Ru2CoNi (space group Pmmm, no. 47), (110) slab, 8.4 Å thick layer | DFT (PBE) | density of states within about 0.2 eV of the Fermi level: 1.358 states/eV per atom | spin polarisation near the Fermi level: -4.13 % | largest spin moment on one atom: 1.312 μB
ordered Hg0.5Zn0.5Te (space group R3m, no. 160), (11-20) slab, 11.1 Å thick layer | r2SCAN+D4 | ionization energy: 5.25 eV
BaScO2I (space group Cmcm, no. 63), (100) slab, 9.1 Å thick layer | HSEsol | theoretical smallest direct gap: 1.522 eV
ordered InTe0.5Se0.5 (space group P3m1, no. 156) | HSE06@PBE | theoretical smallest direct gap: 0.717 eV
ordered MgS0.75Te0.25 (space group Pm, no. 6), Te-site Bi (site 2 of 2), 1 in every 4 substituted | PBE0 | theoretical gap between filled and empty levels: 0.000 eV
PbGe (space group F-43m, no. 216), (110) slab, 6.8 Å thick layer | DFT (PBE) | work function: 4.54 eV
Au2In3Sb (space group R3m, no. 160), In-site Cd (site 1 of 3), 1 in every 12 substituted | DFT (PBEsol) | substitution energy: 0.03 eV
TiMoN2 (space group P-3m1), (10-10) surface, 9.9 Å film | DFT-LDA (remark: doubtful: it includes the strain energy of another functional's geometry) | surface energy: 2.35 J/m2
CoFe (space group Pm-3m), (110) surface, 15.4 Å film | DFT (PBEsol) (remark: doubtful: the cells may differ in a second way, such as a distortion that only some of them made, so their differences needn't come from the stated change) | work function: 4.93 eV
Zn4Se3Te (space group P3m1) | PET-OMat-S (machine-learned potential) | shear modulus (Hill average): 23.98 GPa | Young's modulus (Hill average): 62.15 GPa | elastic constant C11: 84.73 GPa | elastic constant C12: 37.94 GPa | elastic constant C13: 27.61 GPa | elastic constant C33: 101.6 GPa
3C-AlN, (110) slab, 9.3 Å thick layer | DFT (PBEsol) | theoretical smallest direct gap: 2.888 eV; vs experiment: AlN (F-43m): smallest direct gap = 5.93 eV (film, spectroscopic ellipsometry)
InGaPSb (space group Pmc2_1, no. 26) | PET-MAD-S 1.6+D3(BJ) (machine-learned potential) | energy of formation: -0.28 eV/atom
TiCoNiSi2 (space group I-4m2, no. 119), (100) slab, 7.1 Å thick layer | DFT (PBE) (remark: doubtful: it includes the strain energy of another functional's geometry) | surface energy: 2.25 J/m2
ScInAlN3 (space group P3m1, no. 156), neutral Al vacancy, supercell of 24 atoms | DFT-LDA | mean outward shift of the defect site's first shell of neighbours: 0.142 Å | largest shift of a host atom: 0.172 Å
Ga4Te2SeS, freestanding sheet | DFT (PBE) | energy of formation: -0.47 eV/atom
Na3BN2 (space group P2_1/c, no. 14), neutral B vacancy, supercell of 24 atoms | TPSS (remark: doubtful: the cells may be in different spin or electronic states, so their differences needn't come from the stated change) | theoretical widest gap near the Fermi level: 1.302 eV | theoretical gap between filled and empty levels: 0.029 eV